Compound & Space group & System & experiment & Method & Remark & Result \\
\hline
Sc₂ZrSiP₂S₁₂ & P1̄ & - & - & r2SCAN+rVV10 & - & shear modulus of elasticity 15 GPa; elastic modulus 37 GPa \\
Ga2TiS4 & P-3m1 & - & - & r2SCAN+rVV10 & - & formation energy per atom -1.0 eV atom⁻¹ \\
TaSn & I4₁/amd & - & - & r2SCAN & - & formation energy per atom 0.3 eV atom⁻¹ \\
SrTiO₂ & P4/nmm & - & - & r2SCAN+U & - & maximum atomic magnetic moment μ_max 0.86 μ_B; magnetization 0.00 T; Fermi-level spin polarization magnitude 0.00 %; energy of the lowest non-ferromagnetic order relative to the ferromagnetic state -102 meV per magnetic atom \\
Sr5VSb4 & P1 & - & - & r2SCAN & - & calculated density 4.76 g/cm3; energy above the lowest-energy combination of other phases 64 meV atom⁻¹; cohesive energy 3.45 eV atom⁻¹ \\
ScSi₂O₆ & P1̄ & - & - & r2SCAN & - & calculated density 3.01 g/cm3; energy above the lowest-energy combination of other phases 34 meV atom⁻¹; cohesive energy 6.46 eV atom⁻¹ \\
NiTh5N4 & R3m & (10-11) surface, no spin & - & r2SCAN & perhaps lowered by a distortion & E_surf 1.1 J/m^2 \\
AuSbS₃ & P31m & - & - & r2SCAN+rVV10 & - & calculated density 5.50 g/cm3; energy above the lowest-energy combination of other phases 117 meV atom⁻¹; cohesive energy 3.25 eV atom⁻¹ \\
Ni3Ga2Ge & C2/m & - & - & r2SCAN & - & atomic volume 13 Å³ per atom \\
IrV₂O₅ & Pmn2₁ & - & - & r2SCAN+U & - & formation energy per atom -2.0 eV atom⁻¹ \\
IrSbTe4 & P21/c & - & - & r2SCAN+rVV10 & - & atomic volume 29 Å³ per atom \\
GeTe & R3m & - & GeTe (rhombohedral, low-temperature, R3m): density 6.2 g/cm³ (experimental density) & vdW-DF-cx & - & calculated density 4.62 g/cm3; energy above the lowest-energy combination of other phases 187 meV atom⁻¹ \\
NaCaCo₂N₂ & P4₂/nnm & - & - & r2SCAN & - & calculated E_g 0.0 eV \\
CaMnSiO₅ & C2/c & - & - & r2SCAN & - & E(lowest non-altermagnetic order) − E(lowest altermagnetic order) -4.8 meV per magnetic atom \\
Ba₂BiNbO₆(210) slab & Fm3̄m & - & - & r2SCAN & - & E_surf 0.7 J/m^2 \\
Pb₂HfTiO₆ & I4mm & - & - & HSE06 & - & calculated E_g 3.4 eV \\
NbRuS4 & Pnma & - & - & r2SCAN+rVV10 & - & magnetic moment 0.0 μB per atom \\
VH & Cccm & - & - & r2SCAN & - & maximum atomic magnetic moment μ_max 1.13 μ_B; magnetization 0.00 T; Fermi-level spin polarization magnitude 0.00 %; energy of the lowest non-ferromagnetic order relative to the ferromagnetic state -75.9 meV per magnetic atom \\
Ti₂N₂Se(0001) slab & P6₃/mmc & - & - & r2SCAN & - & E_surf 0.5 J/m^2 \\
Th₂HfZr₃Se₆S₆ & P1̄ & - & - & HSE06 & - & calculated E_g 1.0 eV \\
CoPd₅Te₄ & I222 & double counting: fixed, bands: pbesol, kelvin: 600 & - & PBEsol+DMFT at 600 K with a fixed double counting & - & smaller of the magnetic-ion shares of the valence and conduction band edge states in DMFT, taken as 0 when no gap exists or a wide band sets it 0.00 % \\
Ti₅Ga₃O & P6₃/mcm & - & - & PBEsol+DMFT at 600 K with a fixed double counting & - & smaller of the magnetic-ion shares of the valence and conduction band edge states in DMFT, taken as 0 when no gap exists or a wide band sets it 0.00 % \\
HoVO₄ & P4/nbm & - & HoVO4 (I41/amd): band gap 3.79 eV (optical absorption) & HSE06 & 4f levels left out & calculated min. direct gap 3.72 eV \\
Bi3O2S2Cl & I4mm & - & - & r2SCAN+rVV10 & - & shear modulus of elasticity 29 GPa; elastic modulus 76 GPa \\